First-principles data

marcasite FeS₂ / PBEsol / atomic volume: 13 Å³ per atom; vs lab value: volume = 13.61 Å³/atom (diffraction)